First-principles data

compound  space group  system  experiment  method  remark  result
MnAl₂Si  #194  -  -  r²SCAN, for the best-conducting or the mean polarisation  above a zero of ε1 at 1.33 eV that is too damped to count  energy of the first plasmon for the polarisation of highest conductivity or averaged over polarisations 19.46 eV
TiFeCoSi  #216  -  -  r²SCAN  -  E_f -0.57 eV per atom
Hf₅Sb₄  #193  -  -  r²SCAN  -  mean atomic volume 21.6 Å³ per atom
pyroxene-type iron metagermanate  -  -  -  r²SCAN+U with the gap of HSE06, with independent particles  -  thin-film extinction coefficient (k) at λ = 248 nm 0.27; film RI at 248 nm 2.23
Zn₂MnPd₂O₈  #12  -  -  r²SCAN  -  shear modulus 32 GPa; Young's modulus E 89 GPa
ScInTe2  R-3m  (10-14) surface  -  r²SCAN+rVV10  -  work function 3.57 eV
K3NaCr2O8  C2/c  (310) surface, no spin  -  r²SCAN  -  surface energy σ 0.35 J m⁻²
Zr₆AlO  #148  -  -  r²SCAN  -  mean atomic volume 19.8 Å³ per atom
RaCuZnF₇  #14  -  -  r²SCAN+U  -  bulk modulus B0 68 GPa
LiMg6Rh  I4/mmm  -  -  r²SCAN, with independent particles  -  thin-film extinction coefficient (k) at λ = 193 nm 1.43; film RI at 193 nm 0.48
TcFe₆Ge  #65  -  -  r²SCAN  -  highest magnetic moment on any atom 2.89 μB; net magnetization 1.88 T; modulus of the electron spin polarization P(EF) 1 %; energy change from FM to the most stable non-FM ordering 32 meV per magnetic atom
Ti₂O(PO₄)₂  #12  -  -  HSE  -  HSE06 lattice thermal conductivity in the a direction at 300 K from the phonon BTE 4.21 W/mK; lattice thermal conductivity κb at 300 K from HSE06 BTE calculations 8.08 W/mK; c-axis lattice thermal conductivity at 300 K from the Boltzmann transport equation with HSE06 3.68 W/mK; Λ at κ_cum/κL = 0.5 (HSE06 phonon BTE, 300 K) 22.3 nm; HSE06-BTE average κ_lat at 300 K with no isotope scattering 5.39 W/mK; τ_4ph⁻¹/τ_tot⁻¹ for heat-carrying phonons at T = 300 K (HSE06, Boltzmann equation) 14.2 %
(012)-oriented V₅AlC₂ surface  #71  -  -  r²SCAN  -  surface energy σ 2.70 J m⁻²
Ta2BC  Cmcm  -  -  the bands' velocities (r²SCAN, with PBEsol's spin-orbit correction)  -  unscreened free-carrier plasma energy (r2SCAN meta-GGA, any SOC correction included) 4.87 eV
LiSrSb  #62  -  -  HSE  -  calculated minimum direct band gap 1.15 eV
Cu₂BeGeS₄  #121  -  -  r²SCANh  -  mean atomic volume 17.1 Å³ per atom
RhSnS  #14  -  -  AMSET without the carriers' screening of phonons (r²SCAN's bands fitted to HSE06's, with spin-orbit coupling)  -  Fröhlich scattering fraction for electrons in the impurity-free crystal at 600 K 88 %; ratio of the maximum n-type power factor along the best axis to the worst-axis power factor at the same carrier concentration (AMSET, 600 K) 1.8; peak n-type thermoelectric power factor S²σ at 600 K along the most favorable axis, from AMSET 48.6 μW/(cm K²); electrical conductivity σ calculated with AMSET for 10¹⁹ cm⁻³ electron doping at 600 K 19 S/cm; μn from AMSET at 600 K and 10¹⁹ electrons/cm³ 11 cm²/Vs
(100)-oriented Cu₂BeSnTe₄ surface  #82  -  -  r²SCAN+rVV10  -  surface energy σ 0.64 J m⁻²
CsCuS3  C2/c  -  -  r²SCAN+rVV10  -  density ρ 3.96 g/cm³; energy relative to competing phases 52 meV per atom; E_coh 3.43 eV per atom
yttrium trifluoride (YF₃)  #165  -  YF3 (Pnma): volume 11.95 Å³/atom (diffraction)  r²SCAN0  -  mean atomic volume 11.3 Å³ per atom
Sr2Ti3O8  Cmmm  -  -  HSE  -  magnetic moment per atom 0.00 μB/atom
(110)-oriented W₂FeB₂ surface  #71  -  -  r²SCAN  -  work function 4.61 eV
chalcopyrite ZnSnP2  I-42d  -  thermal conductivity 4.2 W/(m K) (polycrystal, 300 K, flash thermal diffusivity)  r²SCAN  -  κph,a (300 K, r2SCAN BTE) 38.09 W/mK; phonon thermal conductivity along b at 300 K from r²SCAN Boltzmann transport calculations 38.09 W/mK; lattice thermal conductivity along the c axis at 300 K (BTE, r2SCAN) 39.14 W/mK; phonon MFP at 50% of cumulative κL at 300 K from the Boltzmann transport equation with r2SCAN 412.4 nm; isotope-pure κph at T = 300 K, averaged over directions (BTE, r2SCAN) 43.96 W/mK; 4ph scattering rate Γ_4ph normalised by the total rate for heat-carrying modes at 300 K (BTE with r2SCAN force constants) 14.2 %
LuPdAl  P-62m  -  -  r²SCAN  -  calculated band gap 0.00 eV
chalcopyrite copper aluminium diselenide  -  -  electronic permittivity 6.3 (298 K, from refractive index squared)  r²SCAN  -  electronic part of the relative permittivity at the r²SCAN level 6.95
CaAg₄Ga₂  #136  -  -  r²SCAN  -  magnetic moment per atom 0.00 μB/atom
Ca3Mn2O7  Cmc21  -  -  Boltzmann equation in the hybrid HSE06  without scattering by spins  HSE06 Boltzmann-transport lattice thermal conductivity anisotropy (highest/lowest direction) at 300 K 1.21; κL along the lowest-κ direction at 300 K (HSE06, BTE) 4.21 W/mK; average lattice thermal conductivity at 300 K from the Boltzmann transport equation (HSE06) 4.65 W/mK; HSE06 mean lattice thermal conductivity κ_lat at 300 K including boundary scattering in 50 nm grains 3 W/mK
Ba₂CoO₄  #14  -  -  r²SCAN+U  -  magnetic moment per atom 0.00 μB/atom
Li₂SrSiTe₄  #121  -  -  r²SCAN  -  density ρ 4.38 g/cm³; energy relative to competing phases -3 meV per atom; E_coh 3.34 eV per atom
K₂ThMo₃O₁₂  #15  -  -  Boltzmann equation in r²SCAN  -  relative coherence contribution to the lattice thermal conductivity at 300 K (BTE, r2SCAN) 36.25 %; κL,max/κL,min at 300 K (r2SCAN, BTE) 1.92; smallest principal value of the lattice thermal conductivity tensor at 300 K from the Boltzmann transport equation with r²SCAN 0.75 W/mK; mean relative phonon linewidth at 300 K (BTE, r2SCAN) 3.83 %; isotropic average of the lattice thermal conductivity at 300 K at the r2SCAN level 1 W/mK
Mg3ReN4  Pmn21  -  -  r²SCAN  -  magnetic moment per atom 0.12 μB/atom
YCoAl₂  #63  -  -  GGA-PBEsol  -  E_f -0.55 eV per atom